Simulation summary

When AgNi₂SbTe₄ in No. 121 is calculated with DFT (LDA), the calculated band gap is 0.0 eV. When Nb₃Ta₂Mo₄ in No. 164 is calculated with DFT-HSE06, the calculated band gap is 0.0 eV. We ran HSE06+D3(BJ) on Ag₂SnCl₆ in No. 148 (-2% isotropic strain within the (0001) plane) and found that its calculated band gap is 3.3 eV. When Rb₂NbBr₆ in No. 225 is calculated with DFT-PBEsol, the calculated band gap is 0.0 eV. When tetragonal rutile vanadium(IV) oxide (-3% strain applied along the [110] axis) is calculated with DFT-r2SCAN, the calculated band gap is 0.0 eV. In the lab, unstrained VO2 (monoclinic M1, P21/c) shows a band gap of 0.6 eV. We ran DFT (LDA) on C₁₀H₈Br₂Fe in No. 4 (under an applied pressure of 2 GPa) and found that its calculated band gap is 2.7 eV. We ran r2SCAN+D4 on Mg₂HgZn₂S₅ in No. 119 and found that its calculated band gap is 2.0 eV. When In₂Cu₂Hf₂Se₅S in No. 6 (+1.5% strain applied along the [100] axis) is calculated with DFT (LDA), the calculated band gap is 0.3 eV. When Sc₂OsNi in No. 123 is calculated with PBEsol+SOC, the calculated band gap is 0.0 eV. We ran vdW-DF-C09 on CdZnSSe in P63mc (on the lattice of MgZnSSe) and found that its calculated band gap is 1.4 eV. Experimentally, Cd0.5Zn0.5S0.5Se0.5 (wurtzite, P63mc) has a band gap of 2.45 eV (film, 300 K, optical transmission). We ran RS-DDH on potassium cyanide in No. 160 (under an applied pressure of 5 GPa) and found that its calculated band gap is 8.3 eV. We ran HSE12s on LaRuCrSi₂ in No. 119 and found that its calculated band gap is 0.0 eV. When ScAuSnS₃ in No. 63 (constrained to the YAuSnS₃ lattice) is calculated with DFT-HSE06, the calculated band gap is 1.4 eV. When Ti₃GaC in No. 221 (+3% biaxial strain in (001), no Poisson relaxation) is calculated with DFT-HSE06, the calculated band gap is 0.0 eV. When PdCuAsO in P4/nmm (+0.75% biaxial strain in the (001) plane) is calculated with PBEsol+DMFT, the calculated band gap is 0.0 eV. When a sheet of InGa2TeSe2 (+3% uniaxial strain in its plane, at right angles to a shortest lattice vector) is calculated with HSE06@PBE, the calculated band gap is 1.7 eV. When Hf2Ni2GaBi in P-4m2 (on the lattice of Hf2Pt2GaBi) is calculated with GW (G0W0@HSE06), the calculated band gap is 0.5 eV. When BiWN₃ in No. 161 is calculated with DFT (LDA), the calculated band gap is 1.1 eV. We ran DFT-HSE06 on BaPdZn₃ in No. 221 (under an applied pressure of 2 GPa) and found that its calculated band gap is 0.0 eV. When CGe₁₃Si₂ in No. 156 (-1% isotropic strain within the (0001) plane) is calculated with DFT-PBEsol, the calculated band gap is 0.0 eV. When LaY₂Al₃O₉ in No. 8 is calculated with GW (G0W0@HSE06), the calculated band gap is 4.4 eV. We ran DFT-HSE06 on ZrCu₂Si in No. 194 and found that its calculated band gap is 0.0 eV. We ran HSE06+D3(BJ) on C₆H₈Al₂O₄ in No. 2 and found that its calculated band gap is 3.7 eV. When W₂Se in No. 12 is calculated with DFT (LDA), the calculated band gap is 0.0 eV. We ran TPSS on barium hexafluoronickelate(IV) in No. 166 (+4.5% biaxial strain in (0001), no Poisson relaxation) and found that its calculated band gap is 1.8 eV. We ran DFT (LDA) on Sr₂W₃O₈ in No. 12 (remark: doubtful: a missing or small moment may come from starting with too little spin, or none) and found that its calculated band gap is 0.0 eV. We ran B3LYP on CdGa₄As₄Se in No. 8 and found that its calculated band gap is 1.3 eV. We ran HSE06+D3(BJ) on P₄SO₆ in No. 14 and found that its calculated band gap is 4.6 eV. We ran r2SCAN+rVV10 on Sc₂STe₂ in No. 166 (-1.6% isotropic strain within the (0001) plane) and found that its calculated band gap is 0.0 eV. We ran r2SCAN+D3(BJ) on In₃Al₂P₄As in No. 44 and found that its calculated band gap is 1.6 eV. When VRu3 in Pm-3m is calculated with GW (G0W0@PBEsol), the calculated band gap is 0.0 eV. We ran DFT-r2SCAN on Ga4Al4P5As3 in Pmm2 (at 4 GPa) and found that its calculated band gap is 1.7 eV.